HSE06 run on ScTi2Zn6 (space group P6/mmm), (10-10) surface, 19.1 Å film finished: calculated band gap = 0.00 eV
HSEsol run on AgRb2S4Ta (010) (space group Fddd, #70), 16.9 Å slab finished: calculated band gap = 2.78 eV
HISS run on MoN4Ti4 (100) (space group I4/m, #87), 6.6 Å slab finished: calculated band gap = 0.00 eV
HSE06 run on C2SbSiTi4 (11-20) (space group P-6m2, #187), 7.8 Å slab finished: calculated band gap = 0.00 eV
HSEsol run on LaPdSn (space group Pnma) finished: calculated band gap = 0.00 eV
PBEsol run on ordered CdSe0.2Te0.8 (100) (space group Imm2, #44), 9.1 Å slab finished: calculated band gap = 1.41 eV; vs measured: bulk CdSe0.2Te0.8 (alloy, F-43m): band gap 1.43 eV (photoluminescence)
N12 run on ordered Mg0.5Zn0.5SiO3 (001) (space group C2/c, #15), 9.9 Å slab finished: calculated band gap = 2.69 eV
MVS run on Cl3Pu (0001) (space group P63/m, #176), 4.2 Å slab (remark: doubtful) finished: calculated band gap = 0.00 eV
HSE06 run on Fe4Ir (110) (space group I4/m, #87), 4.6 Å slab finished: calculated band gap = 0.00 eV
HSE06 run on HfIr2Sc2 (11-20) (space group P-3m1, #164), 8.9 Å slab finished: calculated band gap = 0.00 eV
HSE06 run on NiSeS (space group P213) finished: calculated band gap = 0.00 eV
HSE06 run on AuInMg (110) (space group F-43m, #216), 4.5 Å slab finished: calculated band gap = 0.00 eV
HSE06 run on AuPt3Sb8 (0001) (space group R-3, #148), 11.3 Å slab finished: calculated band gap = 0.00 eV
PBEsol run on AlPd6Ta (space group P4/mmm, #123) finished: calculated band gap = 0.00 eV
WC run on Sc5RhGa4 (space group P4/mmm), (101) surface, 12.9 Å film finished: calculated band gap = 0.00 eV
TASK run on ordered Zr0.5Ti0.5SeTe (space group P2/m, #10) finished: calculated band gap = 0.00 eV